First-principles data

Experiment gives unstrained NiO (NaCl type, rhombohedrally distorted, R-3m) an ordered moment of 1.8 μB (for Ni). According to r2SCANh, NiO (R-3m, #166) (uniaxially strained by -1% along [1-100]) has a largest on-site spin moment of 1.672 μB, an E_strain of 0.756 meV per atom and a uniaxial normal stress (compression negative) of -2.673 GPa.
According to PBEsol+SOC, CdMnTe2 (Pmm2, #25) (remark: not the ground state) has a largest on-site spin moment of 4.325 μB and a largest magnitude of the atomic orbital moment μL of 0.027 μB.
At the HSE06+D3(BJ) level, VSnS2Se2 (P-3m1, #164) (biaxial ε∥ = +1%, (0001) plane) shows a largest on-site spin moment of 1.312 μB, an E_strain of 1.963 meV per atom and an average in-plane normal stress (+ tensile, − compressive) of 1.504 GPa.
At the EV93 level, CuCl3 (C2/m) (-3.6% uniaxial strain along [001]) shows a largest on-site spin moment of 0.722 μB.
According to HSE, FeGa2Se4 (I-4, #82) has a largest on-site spin moment of 3.483 μB.
At the rVV10 level, MnF2Cl2 (P2/c) (at 4.5 GPa) (remark: doubtful: differences from other cells or methods may come from unequal k-meshes, smearings or other settings) shows a largest on-site spin moment of 2.410 μB.
At the LDA+U level, Cu2FeI4 (I-42m) shows a largest on-site spin moment of 3.648 μB.
Experimentally, NiMoO4 (C2/m) has an ordered moment of 1.45 μB (for Ni, 1.5 K, neutron powder diffraction). According to r²SCAN, wolframite-type NiMoO4 (remark: not the ground state) has a largest on-site spin moment of 1.649 μB.
In the lab, LaFeO3 (orthorhombic perovskite, Pnma) at ambient pressure shows an ordered moment of 3.9 μB (for Fe). According to HSE, rhombohedral LaFeO3 (R-3c) (at 2.5 GPa) has a largest on-site spin moment of 4.181 μB.
Experiment gives unstrained NiTiO3 (R-3) an ordered moment of 2.3 μB (for Ni, neutron diffraction). At the r2SCAN0 level, ilmenite-type NiTiO3 (uniaxially strained by +3% along [1-100]) (remark: not the ground state) shows a largest on-site spin moment of 1.768 μB.
According to DD-r2SCANH, Li2ReBr4Cl2 (P-1, #2) (remark: not the ground state) has a largest on-site spin moment of 2.199 μB.
At the PBEsol+U level, NaTbO2 (I41/amd, #141) shows a largest on-site spin moment of 5.888 μB.
Experiment gives unstrained Ba2LaRuO6 (P-1) an ordered moment of 1.96 μB (powder, for Ru, neutron diffraction). At the GGA-PBEsol level, Ba2LaRuO6 (P-1) (+1% biaxial strain in the (100) plane) (remark: not the ground state) shows a largest on-site spin moment of 1.670 μB, an E_strain of 1.579 meV per atom and an average in-plane normal stress (+ tensile, − compressive) of 1.656 GPa.
According to DFT-LDA, V3GaO8 (Cm, #8) (uniaxial strain ∥ [010]: -3.6%, transverse dimensions constant) has a largest on-site spin moment of 0.943 μB.
At the HSE12s level, VO2(R) (under 2.5 GPa) shows a largest on-site spin moment of 0.881 μB.
According to r2SCAN+D3(BJ), HfVBr6 (P-31m, #162) has a largest on-site spin moment of 2.547 μB.